DFT results

formula  space group  system  method  remark  result  measured
BiSbGeO5  Cm  +2.4% uniaxial strain along [001]  CHGNet 0.3.0+D3(BJ) (machine-learned potential)  -  V/N 14.2 Å³ per atom  -
ordered Mg0.2Cd0.4Hg0.4Te  R3m  -  HSE  -  calculated smallest valence-to-conduction band gap at the same k-point 0.852 eV  -
Ag5Pd  R32  -  GGA-PBEsol  -  DOS near EF (about ±0.2 eV) 0.287 states/eV per atom  -
SrScGa2  Amm2  -  SCAN+rVV10  -  DOS near EF (about ±0.2 eV) 0.622 states/eV per atom; average Fermi velocity 3.782 10⁵ m/s  -
Mn3Sn2Al  Cmmm  -  DFT-LDA  not the ground state  DOS near EF (about ±0.2 eV) 0.864 states/eV per atom; spin polarization ratio near the Fermi energy -9.02 %; largest on-site spin moment 2.999 Bohr magnetons  -
Ca3SrNb2O9  P-3m1  -  r²SCAN  -  V/N 15.0 Å³ per atom  -
ordered Bi2Se0.5Te2.5  C2/m  -  r2SCAN+D3(BJ)  -  electron effective mass 0.12 m₀  -
YPt4In  F-43m  -  GGA-PBEsol  -  lowest zone-centre optic mode frequency (negative when imaginary) -43.91 1/cm  -
magnesium monosulfide (MgS)  R3m  -  HSE  -  V/N 22.6 Å³ per atom  MgS (Fm-3m): volume = 17.61 Å³/atom (diffraction)
chalcopyrite AISe  I-42d  under uniaxial strain of -3% in the [110] direction  HSE03  -  calculated energy gap 0.82 eV  unstrained AgInSe2 (chalcopyrite, I-42d): band gap = 1.2 eV (direct)
Zn3Cu  P63/mmc  -  WC  -  DOS near EF (about ±0.2 eV) 0.239 states/eV per atom  -
VGeW  I4mm  -  optB86b-vdW  -  DOS near EF (about ±0.2 eV) 0.988 states/eV per atom; average Fermi velocity 3.116 10⁵ m/s  -
BeAg2SnTe4  I-4  -  r2SCAN+D3(BJ)  -  V/N 29.7 Å³ per atom  -
WNbGeSi3  P4/mmm  -  vdW-DF-cx  -  DOS near EF (about ±0.4 eV) 0.257 states/eV per atom  -
HfPbO4  I-4m2  -  revTPSS  -  E_form -2.15 eV/atom  -
Hf2MoSiC4  P3m1  under uniaxial strain of +2.25% in the [1-100] direction  r²SCAN  -  unit-cell edge length a 3.393 Å; unit-cell parameter c 11.22 Å; theoretical density 7.973 g/cm^3; mean nearest-neighbour distance 2.002 Å; minimum first-shell distance around C 1.888 Å; maximum distance from C to its first-shell neighbors 2.207 Å  -